Simulation summary

Ba3Rh2Zn7 [I4/mmm] | DFT (r2SCAN) | bulk elastic modulus 44 GPa
Ru16SnSi15 [Fm-3m] | DFT (r2SCAN) | bulk elastic modulus 271 GPa
FeCo6 [C2/m] | DFT (r2SCAN) | bulk elastic modulus 204 GPa
Y6WO12 [R-3] | r²SCAN+rVV10 | bulk elastic modulus 160 GPa
Cs3Sr2Cl7 [I4/mmm] | DFT (r2SCAN) | bulk elastic modulus 19 GPa
Ti2Ni3Be [P6_3/mmc] | DFT (r2SCAN) | bulk elastic modulus 181 GPa
CuGeAsSe [Pca21] | DFT (r2SCAN) | bulk elastic modulus 69 GPa
DyNiGa5 [P4/mmm] | DFT (r2SCAN) | bulk elastic modulus 91 GPa
alpha-LiNbWO6 | DFT (r2SCAN) | bulk elastic modulus 117 GPa
Lu3InO [Pm-3m] | DFT (r2SCAN) | bulk elastic modulus 94 GPa
CrB-type TaB | r²SCAN+rVV10 | bulk elastic modulus 305 GPa [measured: bulk modulus 302 GPa (compression measurement)]
Nb15OsB16 [Cmm2] | DFT (r2SCAN) | bulk elastic modulus 275 GPa
Rh5PbSb3 [Cmcm] | DFT (r2SCAN) | bulk elastic modulus 113 GPa
Gd3NSe3 [Pnma] | DFT (r2SCAN) | bulk elastic modulus 61 GPa
Th7Os3 [P63mc] | DFT (r2SCAN) | bulk elastic modulus 81 GPa
LaCu8Al4 [I4/mmm] | DFT (r2SCAN) | bulk elastic modulus 115 GPa
ordered BeSnAs1.5P0.5 [C2] | r²SCAN+rVV10 | bulk elastic modulus 73 GPa
BiInTeO6 [P321] | DFT (r2SCAN) | bulk elastic modulus 139 GPa
Cd15TaO8Te8 [P1] | DFT (r2SCAN) | bulk elastic modulus 46 GPa
Li6Mn2O7 [P-1] | r²SCAN+U | bulk elastic modulus 112 GPa
AgV3O8 [P2_1/m] | DFT (r2SCAN) | bulk elastic modulus 61 GPa
KSc4Te6 [Cmcm] | r²SCAN+rVV10 | bulk elastic modulus 43 GPa
Mg5O(OH)8 [P-3m1] | r²SCAN+rVV10 | bulk elastic modulus 64 GPa
Ba3TiO5 [I4/mcm] | r²SCAN+rVV10 | bulk elastic modulus 80 GPa